Benchmark for TaSbO4 (Pna21)

Band gap: calculated: QSGW with the vertex 5.28 eV; DD-r²SCANH with spin-orbit coupling 4.67 eV; r²SCAN+rVV10 3.39 eV; DFT-HSE06 4.18 eV; an optimally tuned hybrid with spin-orbit coupling 4.55 eV; DFT-r2SCAN 3.44 eV; G0W0 with spin-orbit coupling 4.65 eV | lab: 3.7 eV (powder, diffuse reflectance)
Density: calculated: r²SCAN+rVV10 7.63 g/cm³; DFT-HSE06 7.43 g/cm³; DFT-r2SCAN 7.49 g/cm³ | lab: 7.583 g/cm³ (stibiotantalite, synthetic, calculated from X-ray cell)